First-principles data

1. Ga1 S1 Se1 Tl1 [P6_3mc], (0001) in-plane biaxial strain of +3.6%: rVV10 calculated band gap 0.1 eV
2. In4Se3S [R3m], -1% biaxial strain in the (0001) plane: r²SCAN+D3(BJ) (remark: without LO-TO splitting) highest Γ-point phonon frequency 274 cm-1
3. In2 Ni1 Pd1 Zn2 Zr2 [P-4m2]: r²SCAN+rVV10 V/N 17 Å³/atom
4. As1 Cd1 K1 [P4/nmm]: GGA-PBEsol V/N 27 Å³/atom
5. Cd3 S2 Se2 Zn1 [R3m]: GGA-PBEsol density of states N(E) averaged over approximately E_F ± 0.2 eV 0.190 states/eV per atom
6. GeSi7 [Cmm2]: r²SCAN calculated E_g (direct) 0.569 eV
7. Hf1 S2 Se2 Te2 Zr2 [Cm]: r²SCAN+D3(BJ) V/N 27 Å³/atom
8. arsenopyrite-type FeSbS: GGA-PBEsol V/N 16 Å³/atom [lab value: volume 16.63 Å³/atom (diffraction)]